Formula, Symmetry, Case, Theory, Remark, Result, observed
MoCo, No. 187, -, r2SCAN, -, net magnetic moment 0.45 μB per atom, -
K3Co2Nb3O12, P-62m, -, PBE+U, -, formation energy -2.38 eV per atom, -
Hf2CrN3, P-3m1, +4.5% biaxial strain in the (0001) plane, PBE, -, "density of states within about 0.2 eV of the Fermi level 0.381 states/eV per atom; largest spin moment on one atom 1.626 μB; energy relative to the unstrained cell 59.85 meV/atom; mean in-plane stress, positive in tension 18.45 GPa", -
Mo2Ni3P, P63/mmc, -, SevenNet-l3i5 (machine-learned potential), -, volume 12.1 Å³ per atom, -
TlGaF4, No. 119, -, PET-MAD-S 1.6 (machine-learned potential), -, volume 17.2 Å³ per atom, -
BaK3, No. 225, -, PW91, -, lowest optical phonon at the zone centre (negative if imaginary) 55.62 cm⁻¹, -
gallium(III) nitride, No. 187, -, rev-vdW-DF2, -, density 5.098 g/cm³; mean distance to the nearest neighbour 1.858 Å; lattice constant a 3.218 Å; mean distance from the Ga site to its 3 nearest neighbours 1.858 Å, "GaN (wurtzite, P63mc): density = 6.1 g/cm³ (300 K)"
Nb2WCrN4, No. 38, -, PBEsol, -, volume 9.9 Å³ per atom, -
Ga5Al3P4As4, No. 8, -, r2SCAN, -, hole mass (harmonic mean over directions) 0.220 m_e, -
Sn2PtS5Se, No. 8, -, LDA, "doubtful: the k-points may have missed a band edge, or a crossing of bands", mean electron effective mass 0.66 electron masses, -
TaNbC2, No. 164, using the TaNbN2 cell parameters, PBEsol, -, mean distance to the nearest neighbour 2.179 Å; mean distance from the C site to its 6 nearest neighbours 2.210 Å, -
cadmium(II) telluride, -, -0.5% [111] uniaxial strain, PBEsol, -, "energy relative to the unstrained cell 0.189 meV/atom; uniaxial stress, positive in tension -0.252 GPa", -
Cu2SbBr, No. 166, -, PBE, -, volume 19.9 Å³ per atom, -
BiSbTe3, -, "sheet, uniaxial strain of +1.5% in the sheet plane, transverse to the shortest primitive vector, no Poisson relaxation", PBE+D4, -, calculated smallest direct gap 0.975 eV, -
Au2In, No. 194, -, WC, without LO-TO splitting, highest zone-center phonon frequency 170 cm⁻¹, -
HfTi3O8, No. 3, ε_biax = +3% in the (001) plane, PBE, -, calculated smallest direct gap 2.739 eV, -
Co2Si, P63/mmc, -, r2SCAN, -, density of states within about 0.2 eV of the Fermi level 0.737 states/eV per atom, -
diphosphorus pentaselenide, No. 43, -, r2SCAN, -, calculated band gap 0.70 eV, -
CrB-type calcium monosilicide, -, -, PBEsol, -, density of states within about 0.2 eV of the Fermi level 0.464 states/eV per atom; melting point 1531 K, melting point = 1597 K (handbook value)
TiSeTe, No. 187, -, r2SCAN+rVV10, -, density of states within about 0.2 eV of the Fermi level 0.422 states/eV per atom, -
lithium chloride, No. 186, -, PBEsol, -, hole mass (harmonic mean over directions) 1.307 m_e, -
Ba2ZrTiO6, No. 123, -0.5% [001] uniaxial strain, rigid-ion Morse (force field), -, "energy relative to the unstrained cell 0.275 meV/atom; uniaxial stress, positive in tension -1.281 GPa", -
Al2BN3, -, "sheet, -2% biaxial strain in its plane", PBE+D3, without LO-TO splitting, highest zone-center phonon frequency 1237 cm⁻¹, -
SiZrN2, No. 123, -, PET-OMAD-S (machine-learned potential), -, bulk modulus 187 GPa, -
Ta2SiGe, No. 47, -, PET-MAD-S 1.6 (machine-learned potential), -, shear modulus (Hill average) 76.04 GPa; Young's modulus (Hill average) 199.2 GPa; Poisson's ratio (Hill average) 0.310; longitudinal speed of sound in a polycrystal 4.834 km/s; transverse speed of sound in a polycrystal 2.537 km/s; elastic Debye temperature 333.5 K, -
CoNi3V8, Pm-3m, -, revPBE, -, net magnetic moment 0.10 μB per atom, -
BaCaTi2O6, No. 123, -, PET-OMAD-S (machine-learned potential), -, volume 11.9 Å³ per atom, -
GaAlN2O8, No. 5, ε_biax = -0.8% in the (001) plane, HSE06@PBE, -, calculated band gap 6.26 eV, -
8H-carborundum, -, -, HSE06, -, calculated band gap 2.68 eV, "band gap = 2.86 eV (8H, indirect, exciton gap)"
CdMnSe2, No. 141, -, r2SCAN+rVV10, doubtful: it includes the strain energy of another functional's geometry, formation energy -0.77 eV per atom, -
LaZn3Si2, No. 191, initial space group P63/m, PBE, doubtful: it includes the strain energy of another functional's geometry, energy relative to the P6/mmm structure 3.20 meV/atom, -
vanadium(IV) sulfide, -, sheet, PBE, -, work function 5.90 eV, -